First-principles data

At the GW (G0W0 from PBE) level, calcium titanate (space group P4mm) shows a calculated energy band gap of 4.00 eV. As measured, CaTiO3 (Pnma) has a band gap of 3.6 eV (approximate).
At the DFT-r2SCAN level, V2GeO4F2 (space group Pnma) shows a maximum site-projected spin moment of 1.523 μ_B.
According to DFT-r2SCAN, Ti2LaLiO6 (space group I-42m) (P = 3 GPa) (remark: doubtful) has an electron effective mass m* of 0.77 m_e.
According to DFT-PBEsol, CuLaS2 (space group P2_1/c) has a calculated energy band gap of 1.21 eV.
According to GFN1-xTB (tight binding), R8 Ge (space group R-3) (+1% biaxial strain in the (0001) plane) has a cell volume per atom of 22.7 Å³ per atom. As measured, unstrained Ge (Fd-3m) has a volume of 22.63 Å³/atom (298 K, diffraction).
At the DFT-PBEsol level, ordered Mg0.25Zn0.75S (space group P3m1) (-3.6% uniaxial strain parallel to [0001]) (remark: without LO-TO splitting) shows a highest optical phonon frequency at Γ of 395 cm⁻¹.
According to r2SCAN+rVV10, Fe4ZrLaSi4 (space group C2/m) has a near-Fermi-level density of states (DOS, window half-width ≈ 0.2 eV) of 0.710 states/eV per atom.
At the MEAM (force field) level, Fe3Mn (space group R-3m) (ε_biax = +0.5% in the (11-20) plane) shows an E(ε) − E(0) of 0.602 meV/atom and an average in-plane stress (tensile positive) of 1.609 GPa.